At the DFT-PBEsol level, Br6RbScSn (P312) (remark: doubtful) shows a mean electron effective mass of 6.74 m_e.
According to MACE-MPA-0 (machine-learned potential), Ba3Lu2Se6 (I4/mmm) has an elastic constant C44 of 6.02 GPa, a Poisson's ratio (Hill average) of 0.382, a longitudinal speed of sound in a polycrystal of 3.148 km/s, a transverse speed of sound in a polycrystal of 1.374 km/s and an elastic Debye temperature of 143.2 K.
At the DFT-PBEsol level, Cu3V2 (I4/mmm) shows a density of states within about 0.2 eV of the Fermi level of 0.975 states/eV per atom, a shear modulus (Hill average) of 51.86 GPa, a Young's modulus (Hill average) of 142.1 GPa, an elastic constant C11 of 270.0 GPa, an elastic constant C12 of 91.92 GPa and an elastic constant C13 of 175.2 GPa.
According to HSEsol, B2Co3Y (P6/mmm) (at 10 GPa) has a density of states within about 0.2 eV of the Fermi level of 0.293 states/eV per atom.
At the DFT (LDA) level, wurtzite GaP (P63mc) (+3.6% (10-10) biaxial strain) shows a theoretical band gap of 0.83 eV. In the lab, GaP (wurtzite, P63mc) shows a band gap of 2.13 eV (nanostructure, 4 K).
At the DFT-HSE06 level, V3C4 (Immm) (remark: doubtful: the cell's symmetry or starting geometry may have kept it from a lower structure) shows a formation energy of 0.30 eV/atom.
At the SevenNet-0 (machine-learned potential) level, CaGaAsO (P63mc) shows an elastic constant C44 of 22.58 GPa, a Poisson's ratio (Hill average) of 0.275, a longitudinal speed of sound in a polycrystal of 4.377 km/s, a transverse speed of sound in a polycrystal of 2.440 km/s and an elastic Debye temperature of 299.4 K.
According to DFT-PBEsol, ordered AlP0.75As0.25 (Amm2) (-3% (010) biaxial strain) has a lowest optical phonon at the zone centre (negative if imaginary) of 75.53 cm⁻¹, a mean lattice thermal conductivity at 300 K of 42.11 W/(m K) and a mean lattice thermal conductivity at 300 K with a single isotope of each element of 42.11 W/(m K).